Simulation summary

RbCrSe2 (R3m) was studied in r²SCAN, where its theoretical E_gap equals 1.19 eV.

Within GGA-PBEsol, Ti6MoCu (100) (I4/mmm) (4.3 Å film) is found to have a theoretical E_gap of 0.00 eV.

CaB2C2 (I4/mcm) was studied in HSE12, where its theoretical E_gap equals 1.21 eV.

Within r2SCAN+rVV10, Mn4FeNi5 (P4/mmm) is found to have a theoretical E_gap of 0.00 eV.

Within HISS, a (111) film of Mg3Ga (about 12 Å thick, with Y for the outermost Ga) is found to have a theoretical E_gap of 0.00 eV.

When NbTe2 (C2/m) is measured, the band gap is 0 eV (a metal, no gap). 2H-NbTe2 (P63/mmc) was studied in r2SCAN+rVV10, where its theoretical E_gap equals 0.00 eV.

Within r²SCAN, a (001) slab of La3Pt3P2 (about 8 Å thick (on the ordered crystal's own axes), with Au for the outermost Pt) is found to have a theoretical E_gap of 0.00 eV.

Sm3YRh4 (Im-3m) was studied in r²SCAN, where its theoretical E_gap equals 0.00 eV.

AgHS (Aem2) was studied in HSE06+D3, where its theoretical E_gap equals 3.00 eV.

Within HSE06+D3(BJ), Mg2TeCl2 (C2/m) is found to have a theoretical E_gap of 1.99 eV.

InAlPSb (11-20) (P3m1) (8.5 Å film) was studied in HSE, where its theoretical E_gap equals 1.69 eV.

Within v2-sregTM, HfTa4Nb5 (P4/mmm) is found to have a theoretical E_gap of 0.00 eV.

Within vdW-DF3-opt1, La4PSe2S (I4/mmm) is found to have a theoretical E_gap of 0.00 eV.

Rb6Tl3AsP2 (C2) was studied in HSE, where its theoretical E_gap equals 0.73 eV.

PdPtAg2O4 (P2/m) was studied in HSE, where its theoretical E_gap equals 0.98 eV.

Within TASK, the (010) surface of TaNbMoP3 (Amm2) (9.8 Å film) is found to have a theoretical E_gap of 0.00 eV.

Within LDA, Ag2TlAsS4 (I222) (remark: doubtful: the gap is so narrow that the bands may be crossed or inverted) is found to have a theoretical E_gap of 0.13 eV.

The (001) surface of CsTl2NbTe4 (I-42m) (18.0 Å film) was studied in HSE, where its theoretical E_gap equals 2.35 eV.

SrCa2Te3 (010) (Immm) (12.8 Å film) was studied in HSE03, where its theoretical E_gap equals 2.38 eV.

Within HSE, Cd5S2Te3 (100) (Imm2) (8.8 Å film) is found to have a theoretical E_gap of 2.35 eV.

Within GGA-PBEsol, RuWO5 (110) (Amm2) (5.4 Å film) is found to have a theoretical E_gap of 0.43 eV.

The (11-20) surface of Hg2ZnSe3 (P3m1) (4.2 Å film) was studied in r²SCAN, where its theoretical E_gap equals 1.74 eV.

A (110) film of Sr2PdAg (about 13 Å thick) was studied in GAM, where its theoretical E_gap equals 0.00 eV.

SrO4Cl2 (Ccce) was studied in PBEsol+D3, where its theoretical E_gap equals 1.92 eV.

HfTi2Sb (Cmcm) was studied in r²SCAN, where its theoretical E_gap equals 0.00 eV.

Within GGA-PBEsol, BeCdSn2As4 (100) (I-4) (8.7 Å film) is found to have a theoretical E_gap of 0.53 eV.

Within GGA-PBEsol, a (110) slab of Zr2TiCu (about 11 Å thick) is found to have a theoretical E_gap of 0.00 eV.

SnSi3 (Imm2) was studied in N12-SX, where its theoretical E_gap equals 0.87 eV.

BiF3 (001) (Cmcm) (10.9 Å film) was studied in HISS+SOC, where its theoretical E_gap equals 5.92 eV.

A (0001) film of Pt2Cu (about 13 Å thick, with Pd for the outermost Pt) was studied in HSE12, where its theoretical E_gap equals 0.00 eV.

MgCN2 (R-3m) was studied in GW (G0W0@HSE06), where its theoretical E_gap equals 6.68 eV.

Within r2SCAN+D3(BJ)-ATM, FrSeO2F (P21/m) is found to have a theoretical E_gap of 3.97 eV.